First-principles data

Formula & Space group & System & Method & Remark & Result & lab value \\
\hline
tetragonal ZrO$_2$ (zirconium oxide) & #137 & - & r²SCAN & - & lowest zone-centre optic mode frequency (negative when imaginary) 102.8 cm-1; direction-averaged optical dielectric constant 5.075; n$_{avg}$ (long-wavelength limit, mean over directions) 2.253; birefringence Δn (n$_e$ − n$_o$) -0.130 & electronic permittivity 4.9 (tetragonal, average over directions); ZrO2 (phase not stated): size of the birefringence 0.07; ZrO2 (tetragonal, P42/nmc): refractive index 2.05 (film, visible region, approximate) \\
NaBiTe2 & P4/mmm & - & LDA & doubtful & avg. Fermi velocity v$_F$ 3.359 10⁵ m/s & - \\
NaYBi6 & P4/mmm & at 1.5 GPa & PET-OMAD-S (machine-learned potential) & - & average volume per atom 28 A^3/atom & - \\
D03 Fe$_3$Ga & - & - & GGA-PBEsol & - & a-axis length 5.698 Å; mass per unit volume 8.520 g/cm^3; mean distance to the closest neighbouring atom 2.467 Å & a = 5.812 Å \\
theta-Ni2Si & P63/mmc & - & GGA-PBE & - & density of electronic states g(E) within roughly 0.2 eV on either side of the Fermi level 0.589 states/eV per atom & - \\
monoclinic TiPt$_3$SSe$_7$ & #6 & +2.4% strain applied along the [010] axis & r²SCAN+D3(BJ) & - & a-axis length 6.209 Å; lattice parameter b 3.740 Å; c-axis length 11.09 Å; mass per unit volume 7.856 g/cm^3; mean distance to the closest neighbouring atom 2.469 Å; smallest first-neighbour distance of titanium 2.320 Å & - \\
TiCoIrAl & Pmmm & - & revPBE & - & lowest zone-centre optic mode frequency (negative when imaginary) 144.9 cm-1 & - \\
MgRuO3 & Pnma & - & GGA-PBE & - & total magnetic moment per atom 0.0 μB per atom & - \\
β-caesium lead iodide & - & (001) biaxial strain, ε = -3% & GGA-PBEsol & - & lattice strain Δd/d$_0$ of the (001) planes 1.344 % & - \\
orthorhombic MnFe$_2$Co$_2$ & #69 & (001) biaxial strain, ε = +1.5% & GGA-PBEsol & - & density of electronic states g(E) within roughly 0.2 eV on either side of the Fermi level 1.223 states/eV per atom; electron spin polarization in an energy window around E$_F$ 5.24 %; maximum local spin moment 2.409 μ_B; mean in-plane normal stress in the tension-positive convention 4.990 GPa & - \\
Si & Ia-3 & - & GGA-PBE & - & total energy with respect to the diamond structure 158.1 meV/atom & - \\
tetragonal MoCoNi & #107 & - & LDA & - & DOS(E$_F$) 1.266 states/eV per atom; avg. Fermi velocity v$_F$ 2.784 10⁵ m/s; electron spin polarization in an energy window around E$_F$ -16.75 %; maximum local spin moment 0.616 μ_B & - \\
monoclinic Na$_2$H$_3$CO$_4$F & #11 & (010) biaxial strain, ε = -1% & r²SCAN & doubtful & hole conductivity effective mass (directional harmonic mean) 5.463 mₑ & - \\
tetragonal Fe$_3$Co$_2$Ni$_7$ & #115 & (001) in-plane biaxial strain of +2.4%, no out-of-plane cell relaxation & GGA-PBEsol & - & mean distance to the closest neighbouring atom 2.479 Å; smallest first-neighbour distance of cobalt 2.474 Å; maximum distance from Co to its first-shell neighbors 2.535 Å & - \\
AuCu3-type ThSn$_3$ & - & - & optB86b-vdW & - & lowest zone-centre optic mode frequency (negative when imaginary) 76.76 cm-1 & - \\
rhombohedral AgIn & #166 & (0001) biaxial strain, ε = +2% & GGA-PBEsol & - & lattice strain Δd/d$_0$ of the (0001) planes -1.551 % & - \\